Computed values

Crystal	Space group	System	Theory	Remark	Result	experiment
CaPtN	P4<sub>2</sub>/mmc, tetragonal	(110) biaxial strain, ε<sub>∥</sub> = +4.5%, ε<sub>⊥</sub> = 0	hybrid DFT (HSE06)	without LO-TO splitting	highest-frequency Γ mode without LO–TO splitting 774 cm^-1	-
AlB2-type MgB<sub>2</sub>	-	-	AM05	-	DOS within ~0.4 eV of E<sub>F</sub> 0.227 states/eV per atom; polarization-averaged intraband plasma energy 7.158 eV; Drude plasma frequency for light polarized in the basal plane 7.299 eV; unscreened plasma frequency along c 6.868 eV; ⟨ρλ⟩ (orientational average) 8.896 10⁻¹⁶ Ω m²; (ρλ)_ab 8.265 10⁻¹⁶ Ω m²	plasma energy 6.3 eV (in the basal plane, 295 K, ellipsometry and reflectivity), plasma energy 6.3 eV (roughly, along c, from the spectral weight below 1.7 eV, at room temperature, by ellipsometry and reflectivity, on a single crystal)
NaSr2InI2Br4	P1	-	DFT (PBEsol)	-	ε<sub>s</sub> 9	-
MgCdS<sub>2</sub>	P4/mmm, tetragonal	using the MgCdSe<sub>2</sub> cell parameters	HSEsol	-	calculated smallest valence-to-conduction band gap at the same k-point 1.944 eV	-
In<sub>4</sub>GaSb<sub>5</sub>	I-4, tetragonal	-	PET-OMat-S (machine-learned potential)	-	lowest zone-centre optic mode frequency (negative when imaginary) 45.19 cm^-1; average lattice thermal conductivity at 300 K 7.878 W/mK; lattice contribution to the thermal conductivity normal to the c axis at 300 K 7.953 W/mK; c-axis κ<sub>lat</sub> at 300 K 7.728 W/mK; mean phonon thermal conductivity κ<sub>ph</sub> at 300 K, excluding phonon-isotope scattering 7.905 W/mK	-
In<sub>6</sub>As<sub>2</sub>PSb<sub>3</sub>	C2/m, monoclinic	-	hybrid DFT (HSE06)	-	heat of formation 0.0 eV atom⁻¹	-
CoCuPd<sub>8</sub>	Cmmm, orthorhombic	under an applied pressure of 3 GPa	DFT (r2SCAN)	-	unit-cell parameter a 3.894 Å; lattice parameter b 18.58 Å; lattice parameter c 3.895 Å; mass density 11.48 g/cm³; average nearest-neighbor distance 2.650 Å; shortest Pd nearest-neighbour distance 2.580 Å	-
cubic MnZrF<sub>6</sub>	-	+0.5% isotropic strain within the (001) plane	PBE0	-	lowest zone-centre optic mode frequency (negative when imaginary) 37.91 cm^-1	-
Ca<sub>4</sub>N<sub>2</sub>ClI	R-3m, rhombohedral	-	GAM	-	mean atomic volume 22 A^3/atom	-
SnPb<sub>3</sub>Ge<sub>4</sub>Si<sub>4</sub>	P1, triclinic	-	DFT (PBEsol)	-	mean atomic volume 26 A^3/atom	-
MgGa<sub>2</sub>SiN<sub>4</sub>	I-42m, tetragonal	-1.5% isotropic strain within the (001) plane	DFT (r2SCAN)	-	lowest zone-centre optic mode frequency (negative when imaginary) 215.2 cm^-1; average lattice thermal conductivity at 300 K 93.72 W/mK; lattice contribution to the thermal conductivity normal to the c axis at 300 K 95.48 W/mK; c-axis κ<sub>lat</sub> at 300 K 90.19 W/mK; mean phonon thermal conductivity κ<sub>ph</sub> at 300 K, excluding phonon-isotope scattering 100.7 W/mK	-
SrMg<sub>2</sub>O<sub>3</sub>	Immm, orthorhombic	-	SevenNet-0 (machine-learned potential)	-	mean atomic volume 13 A^3/atom	-
Hf<sub>2</sub>V<sub>3</sub>NbN<sub>6</sub>	P-6m2, hexagonal	using the Hf<sub>2</sub>Ta<sub>3</sub>NbN<sub>6</sub> cell parameters	DFT (r2SCAN)	-	calculated bandgap 0.0 eV	-
Sc<sub>2</sub>In<sub>3</sub>Ga<sub>3</sub>N<sub>8</sub>	P3m1, trigonal	-	DFT (PBEsol)	-	hole effective mass (harmonic mean over directions) 0.404 m_e; Voigt–Reuss–Hill shear modulus 60.95 GPa; Hill Young's modulus E<sub>H</sub> 161.4 GPa; C11 239.8 GPa; C12 109.8 GPa	-
GaB<sub>2</sub>P<sub>3</sub>	P3m1, trigonal	-	WC	-	C44 70.89 GPa; Poisson's ratio (Voigt–Reuss–Hill average) 0.236; estimated Vickers hardness (empirical correlation) 11.79 GPa; longitudinal sound velocity v<sub>l</sub> (polycrystalline) 7.965 km/s; polycrystalline transverse sound velocity 4.679 km/s; elastic Debye temperature θ<sub>D</sub> 636.1 K	-
Ni<sub>3</sub>SnN	Pm-3m, cubic	(111) biaxial strain, ε<sub>∥</sub> = +3%, ε<sub>⊥</sub> = 0	DFT (r2SCAN)	-	lowest zone-centre optic mode frequency (negative when imaginary) -72.57 cm^-1	-
wurtz-kesterite Li<sub>2</sub>ZnGeSe<sub>4</sub>	-	-	DFT (PBEsol)	-	unit-cell parameter a 6.545 Å; lattice parameter b 6.845 Å; lattice parameter c 10.49 Å; mass density 4.216 g/cm³; average nearest-neighbor distance 2.408 Å; lattice angle β of the conventional cell 128.4 degrees	a = 6.551, b = 6.859 Å (single crystal, 296 K, single-crystal X-ray diffraction, on the paper's own axes), density 4.193 g/cm³ (monoclinic, calculated from X-ray cell)
KRhSe<sub>2</sub>	P-3m1, trigonal	-	hybrid DFT (HSE06)	-	mass density 5.425 g/cm³; average nearest-neighbor distance 2.706 Å; unit-cell parameter a 3.816 Å; lattice parameter c 7.280 Å; mean Se-site bond distance (CN = 3) 2.517 Å	-
ScNi<sub>4</sub>Al	Cmmm, orthorhombic	-	hybrid DFT (HSE06)	-	DOS within ~0.4 eV of E<sub>F</sub> 0.391 states/eV per atom	-
HgMg<sub>3</sub>TeSe<sub>3</sub>	R3m, rhombohedral	-	MS0	-	conduction-band effective mass 0.17 m_e	-
L10 MnAl	-	-1.6% isotropic strain within the (110) plane	HSE03	-	DOS within ~0.2 eV of E<sub>F</sub> 0.382 states/eV per atom; DOS spin polarization near E<sub>F</sub> -49.27 %; largest single-site spin moment (m<sub>max</sub>) 3.877 Bohr magnetons	unstrained MnAl (τ, P4/mmm): ordered moment 1.94 μB (for Mn)
AgRhCu<sub>3</sub>	P2/m, monoclinic	-	DFT (r2SCAN)	-	compression modulus 162 GPa	-
Hg<sub>4</sub>SSe<sub>2</sub>Te	P2/m, monoclinic	-	PET-MAD-S 1.6 (machine-learned potential)	-	heat of formation -0.1 eV atom⁻¹	-
rock-salt TiC	Fm-3m, cubic	-1.5% [001] uniaxial strain	hybrid DFT (HSE06)	-	DOS within ~0.2 eV of E<sub>F</sub> 0.096 states/eV per atom; strain energy per atom 3.533 meV atom⁻¹; longitudinal stress in uniaxial tension (+) or compression (−) -8.001 GPa	-